formula & symmetry & system & functional & computed smallest direct gap [eV] & measured \\
\hline
ordered Ge$_{0.625}$Si$_{0.375}$ & #156 & -0.5% axial strain in the [11$\bar{2}$0] direction & GFN1-xTB (tight binding) & 0.742 & - \\
ScLuAl$_2$O$_6$ & #14 & - & HSE06 & 4.776 & - \\
rock-salt CsH & #225 & - & GW (G0W0@PBE) & 4.172 & band gap 4.4 eV (at zero pressure) \\
Na$_2$Ag$_3$Cl$_5$ & #12 & biaxially strained by -3% in the (100) plane & PBE & 2.025 & - \\
perovskite LaLuO$_3$ & - & at a pressure of 4 GPa & PBE0@PBE & 8.283 & LaLuO3 (Pnma): optical gap 5.6 eV (at an unstated temperature, on a single crystal) \\
Cs$_2$NaInF$_6$ double perovskite & - & - & PBE0@PBE & 8.287 & - \\
Cu3TaAs2I2 & Cmm2 & -1.5% biaxial strain in the (010) plane & r²SCAN & 0.816 & - \\
Hf2ZrGeO8 & Amm2 & - & LDA & 2.393 & - \\